DFT results

compound; symmetry; case; theory; theoretical band gap [eV]; lab value
FeSbAs; Pmn21; +0.5% biaxial strain in the (001) plane; LAK; 0.4; -
VSi5C5Sn; Cm; -; PBE; 0.0; -
Zn3SSe2; Imm2; -; PBEsol; 1.4; -
Li2TaNbO6; R3; +3.6% uniaxial strain along [0001]; PBEsol; 3.5; -
Fe8Co7Ni; P4/mmm; -3% biaxial strain in the (001) plane, other dimensions held; r2SCAN+rVV10; 0.0; -
1T-HfS2; -; -1% uniaxial strain along [1-100]; PBE+D3(BJ); 0.8; HfS2 (P-3m1): band gap = 1.96 eV (n-type)
ScBN2; P3m1; -; PBE0; 3.9; -
Mg4GeSiO8; P3m1; +1.6% uniaxial strain along [0001]; r2SCAN; 4.6; -
BeHg3Zn2S6; Cm; -; r2SCAN; 0.9; -
LuSiGeNbO8; I-4m2; at 4 GPa; rVV10; 2.9; -
ZrSnN2Cl2; -; nanosheet, +2% biaxial strain in its plane; HSE06@PBE; 2.6; -
θ-Al2O3; C2/m; +3% biaxial strain in the (001) plane; HSE06@PBE; 6.1; unstrained Al2O3 (θ, C2/m): band gap = 7.4 eV
KLaRu2O6; P4/mmm; -3% biaxial strain in the (100) plane; PBE; 0.0; -
Ta2NbWO8; P2/m; -; r2SCAN; 0.0; -
GaB3N2P2; Pmm2; -; rVV10; 0.6; -
HfTi3O8; P2/m; -; PBEsol+U; 2.1; -
InNbS4; Cmmm; -; LDA; 0.0; -
WSSe; P-6m2; +4.5% biaxial strain in the (0001) plane; PBE+D3(BJ); 0.2; WSSe (P3m1): optical gap = 1.9 eV (film, 1 layer, 0 K, photoluminescence)
CdSnO3; Pnma; +0.75% uniaxial strain along [010]; HSE06@PBE; 2.5; unstrained CdSnO3 (Pnma): band gap = 3.0 eV (powder)
V3Co2NiSi3; P3m1; -0.8% uniaxial strain along [1-100]; r2SCAN; 0.0; -
CdGa2SnO6; P-6m2; at 9 GPa; HSE06; 0.0; -
KBiO2; R-3m; -; LDA; 0.9; -
LiAuS2; Pnnm; -; B3LYP; 2.2; -
PtPdSi; F-43m; +1.5% uniaxial strain along [001]; rev-vdW-DF2; 0.0; -